* ZnIn2S4 (zinc indium sulfide), neutral S monovacancy (next to 3 In and 1 Zn) in a sheet, 28-atom simulation cell: PBE (remark: doubtful) ionization energy 6.20 eV
* NbSnS2Se2 (space group Pm): PBEsol (remark: doubtful: it includes the strain energy of another functional's geometry) ΔE_f -0.61 eV/atom
* GeN8Si3Sn2 (space group Pm, no. 6): r2SCAN bulk modulus B_0 185 GPa
* B1 yttrium nitride, substitutional Ti on the Y site, 1 of 16 replaced: PBEsol (remark: doubtful) substitutional energy 0.70 eV
* Mo2Se3Te (space group Pmn2_1, no. 31), substitutional Nb on the Mo site (next to 3 Se and 3 Te), 1 of 8 replaced: PBE+D3(BJ) lattice constant a 3.306 Å, unit-cell parameter b 13.13 Å, length of lattice vector c 5.792 Å, avg. dopant–NN distance (6 neighbors) 2.657 Å, atomic volume change ΔΩ/Ω_0 0.519 %
* CoNiRuSi6 (space group Imm2, no. 44), (100) facet, 7.6 Å thick layer: r2SCAN electronic density of states near the Fermi level (within about 0.2 eV) 0.455 states/eV per atom
* wurtzite gallium nitride (space group P6_3mc, no. 186), neutral N self-interstitial, 36-atom simulation cell: r2SCAN net spin magnetisation per cell 1 μ_B, highest spin moment of any atom 0.438 μ_B
* Ca2NF (calcium nitride fluoride) (space group R-3m, no. 166), (11-20) facet, 5.3 Å thick layer: HSE06@PBE ionization energy 3.42 eV
* GeH (germanium monohydride), nanosheet: optB86b-vdW ionization energy 4.98 eV
* GeSb2Se4 (space group R3m, no. 160), nanosheet, 1L: HSE03 (remark: doubtful: the step to a band edge, which was taken from another method's bands, may not hold here) ionization energy 5.74 eV
* BrCs2I (space group P4/mmm, no. 123): B3PW91 calculated band gap E_g 5.22 eV
* BaFe2Se3 (space group Cmcm), neutral Ba vacancy, 24-atom cell: LDA (remark: doubtful: the result may have an error that comes from the set-up or the analysis) average outward displacement of the defect's nearest neighbors 0.021 Å
* CdMoO6Te (space group P-42_1m, no. 113), nanosheet, 1L: rev-vdW-DF2 electron effective mass 1.09 mₑ
* Ge3SiTi2 (space group P2/c, no. 13): PBE (remark: doubtful: it includes the strain energy of another functional's geometry) ΔE_f -0.43 eV/atom
* ClGePSn (space group R3m, no. 160), (11-20) facet, 7.8 Å thick layer: PBEsol EA 4.24 eV
* AsNi2P (space group C2/m, no. 12), neutral As on the P site, 32-site supercell, all Δμ = 0 relative to the elemental phases: PET-OMat-S (machine-learned potential) formation energy E_f 0.33 eV
* CdCl2-type nickel chloride (space group R-3m, no. 166): LDA volume 18.0 Å^3/atom [measured: volume 20.31 Å³/atom (diffraction)]
* HfO2 (hafnium oxide), (100) surface slab, ca. 12 Å thick, outermost oxygen exchanged for selenium: LDA EA 5.24 eV
* Se4SnTi (space group P2/m, no. 10), nanosheet, 2 ML: PBE electron work function 5.73 eV
* As3RbZn4 (space group P4/mmm, no. 123), substitutional Sr on the Rb site, 1 of 4 replaced: r2SCAN lattice constant a 4.200 Å, length of lattice vector c 9.920 Å, avg. dopant–NN distance (20 neighbors) 3.873 Å, atomic volume change ΔΩ/Ω_0 -2.316 %
* Hf2Zr3NbN6 (space group P2/m), neutral N vacancy (next to 2 Hf, 2 Nb and 2 Zr), 24-atom cell: PBE electronic density of states near the Fermi level (within about 0.4 eV) 0.322 states/eV per atom
* Ba2CaWO6 (barium calcium tungstate) (space group I4/m, no. 87), neutral F interstitial defect, 30-atom simulation cell: PBEsol greatest distance moved by any host atom 1.186 Å
* Mo (space group Im-3m), (111) surface, 9.9 Å film: PBEsol specific surface energy 3.36 J/m² [measured: Mo (bcc, Im-3m): mean surface energy 2.2 J/m²]
* zinc-blende InP (space group F-43m), (110) surface, 12.4 Å film: LDA EA 4.31 eV [measured: electron affinity 4.4 eV ((110) face, derived from the photoelectric threshold)]
* CoSb3 (space group Im-3), Pt substituting for Co, 1 in 8: r2SCAN net spin magnetisation per cell 0.999 μ_B, highest spin moment of any atom 0.254 μ_B
* LiS3SbSr (space group P2_1/c, no. 14), substitutional Ni on the Li site, 1 of 4 replaced: PBE substitutional energy 2.63 eV
* Bi2GeTe4 (space group R3m, no. 160), nanosheet, 1L: rVV10 mean NN distance 3.064 Å, thickness excluding van der Waals radii 11.52 Å, lattice constant a 4.373 Å
* beta-strontium disilicide (space group I4_1/amd, no. 141), (110) facet, 7.9 Å thick layer: PBE+D3 electronic density of states near the Fermi level (within about 0.2 eV) 0.477 states/eV per atom
* cotunnite-type barium bromide, (001) facet, 14.8 Å thick layer: PBEsol+D3(BJ) (remark: doubtful: it includes the strain energy of another functional's geometry) specific surface energy 0.45 J/m²
* AlAs3GaIn (space group P6_3mc, no. 186): PBEsol ΔE_f -0.28 eV/atom
* Cu2HfP2 (space group P-3m1), (10-11) surface, 8.6 Å film: RPBE (remark: doubtful: it includes the strain energy of another functional's geometry) specific surface energy 1.47 J/m²
* bcc tantalum, (110) facet, 9.3 Å thick layer: BLYP specific surface energy 1.75 J/m² [measured: Ta (Im-3m): mean surface energy 2.5 J/m² (solid at melting point)]